Simulation summary

Crystal	Space group	System	Theory	Remark	Highest-frequency Γ mode without LO–TO splitting [1/cm]	experimental value
Al2Se2Te	Immm	-	GGA-PBEsol	without LO-TO splitting	320	-
trigonal BeCd3SeTe3	P3m1	-	r²SCAN	without LO-TO splitting	452	-
orthorhombic CN6O	Pnma	8 GPa	MACE-MPA-0+D3(BJ) (machine-learned potential)	without LO-TO splitting	2217	-
rhombohedral ordered Sc0.2In0.6Al0.2N	R3m	+2% uniaxial strain parallel to [1-100]	r²SCAN	without LO-TO splitting	742	-
rhombohedral ordered Sc0.4In0.4Ga0.2N	R3m	-	r²SCAN	without LO-TO splitting	644	-
orthorhombic BFe	Cmcm	biaxial ε∥ = +1.2%, (001) plane	MACE-MPA-0 (machine-learned potential)	without LO-TO splitting	725	-
tetragonal FeGa5La	P4/mmm	-	r²SCAN	not the ground state; doubtful; without LO-TO splitting	239	-
tetragonal O2Pb	I4/m	-3% uniaxial strain parallel to [110]	r²SCAN	without LO-TO splitting	629	unstrained O2Pb (P42/mnm): highest zone-centre phonon = 653 cm⁻¹ (Raman)
monoclinic K3La3S3SeTe2	Cm	-	GGA-PBEsol	without LO-TO splitting	214	-
monoclinic CuGe2Pt7	Cm	-	SevenNet-0 (machine-learned potential)	without LO-TO splitting	221	-
rhombohedral Ge4Pb	R3m	-	r²SCAN	without LO-TO splitting	272	-
tetragonal ordered MgSe0.5Te0.5	P4/mmm	-	r²SCAN	without LO-TO splitting	242	-
trigonal ordered Sn0.5Ge0.5	P3m1	biaxial ε∥ = -0.75%, (11-20) plane	r²SCAN	without LO-TO splitting	257	-
monoclinic CaHfO3	C2/m	-	r²SCAN	without LO-TO splitting	684	-
tetragonal AgBa2LuO4	P4/mmm	keeping the Ba2ScAgO4 lattice	r²SCAN	without LO-TO splitting	709	-
orthorhombic AlNO2Zn2	Cmc2_1	-	r2SCAN+D3(BJ)	without LO-TO splitting	793	-
Ti2SSe3	Pm	-	r2SCAN+D3(BJ)	without LO-TO splitting	353	-
beta-CSi	-	(111) in-plane biaxial strain of +1%, no out-of-plane cell relaxation	MACE-MPA-0 (machine-learned potential)	without LO-TO splitting	735	unstrained CSi (3C (zinc blende), F-43m): highest zone-centre phonon = 797.5 cm⁻¹ (292 K, FTIR reflectance)
trigonal Cd6SSe4Te	P3m1	-	GGA-PBEsol	without LO-TO splitting	272	-
rhombohedral Lu2N	R-3m	-	rVV10	without LO-TO splitting	381	-
trigonal ordered Cd0.75Mg0.25S0.5Se0.5	P3m1	-	GGA-PBEsol	without LO-TO splitting	304	-
orthorhombic B3V2	Cmcm	-	GGA-PBEsol	without LO-TO splitting	943	-
monoclinic KLa2NbO6	C2/m	(001) in-plane biaxial strain of +2%, no out-of-plane cell relaxation	r²SCAN	without LO-TO splitting	780	-
tetragonal ordered Ti2Sn0.5Ge0.5AsTe2	I-42m	3 GPa	r2SCAN+D3(BJ)	without LO-TO splitting	287	-
AgGaSe2	P-4m2	-	PBEsol+D3(BJ)	without LO-TO splitting	277	AgGaSe2 (I-42d): highest zone-centre phonon = 252.1 cm⁻¹ (polarised infrared spectroscopy)
hexagonal CuNiTa	P6_3/mmc	-	PET-OMat-S (machine-learned potential)	without LO-TO splitting	229	-
trigonal ordered Sn0.0625Ge0.75Si0.1875	P3m1	biaxial ε∥ = +1.5%, (0001) plane	PET-MAD-S 1.6 (machine-learned potential)	without LO-TO splitting	391	-
tetragonal GaSiSrZn2	I4mm	+0.8% uniaxial strain parallel to [100]	HSE	without LO-TO splitting	312	-
TiNi2Al	Fm-3m	-	rVV10	without LO-TO splitting	312	-
orthorhombic AlGaNbTi	Pmmm	biaxial ε∥ = +1%, (100) plane	HSE	without LO-TO splitting	326	-
rhombohedral CGe2Si2	R3m	(0001) in-plane biaxial strain of +2.4%, no out-of-plane cell relaxation	GGA-PBEsol	without LO-TO splitting	749	-
rhombohedral MoO2V	R-3m	-	AM05	without LO-TO splitting	629	-